N4S5 (space group P2_1) was studied in rVV10, where its atomic volume equals 19.4 A^3/atom.

Within r²SCAN, MgHgZn2S4 (space group R3m) (+2.4% biaxial strain in the (0001) plane) is found to have an atomic volume of 22.5 A^3/atom.

CdPbN2 (space group I-42d) was studied in vdW-DF-cx, where its atomic volume equals 17.2 A^3/atom.

Within r2SCAN+rVV10+SOC, Al4TeSeS2 (space group R3m) (under 2 GPa) is found to have an atomic volume of 23.5 A^3/atom.

PtAlO4 (space group Cmmm) was studied in MS0, where its atomic volume equals 9.9 A^3/atom.

Within rVV10, ZrPt2SSe5 (space group P3m1) (ε_[0001] = +0.75%, uniaxial) is found to have an atomic volume of 22.8 A^3/atom.

Within r²SCAN, CaMgS2 (space group R-3m) is found to have an atomic volume of 20.2 A^3/atom.

Pb3ZnSe4 (space group I-42m) was studied in PBEsol, where its atomic volume equals 34.1 A^3/atom.

BeZnSi2SbP3 (space group P1) was studied in HSE06, where its atomic volume equals 19.6 A^3/atom.

Al6TeO12 (space group R-3) was studied in HSEsol, where its atomic volume equals 8.9 A^3/atom.

Within PBE0+SOC, Pb2Zn3S2Te3 (space group R3m) is found to have an atomic volume of 31.1 A^3/atom.

Within rVV10, GeS (germanium monosulfide) (space group P2_1/m) is found to have an atomic volume of 21.9 A^3/atom. In experiments on GeS (Pnma), the volume is 20.48 Å³/atom (diffraction).

Cs2TlVSe4 (space group I-42m) (ε_[110] = -2.25%, uniaxial) was studied in LDA, where its atomic volume equals 31.9 A^3/atom.

Within r²SCAN, Nb3VC2N2 (space group R-3m) is found to have an atomic volume of 10.5 A^3/atom.

Within PBEsol, Ti2VNi (space group P4/mmm) is found to have an atomic volume of 13.8 A^3/atom.

AlTe (space group Fm-3m) (+1.5% uniaxial strain along [001]) was studied in PET-OMAD-S (machine-learned potential), where its atomic volume equals 24.3 A^3/atom.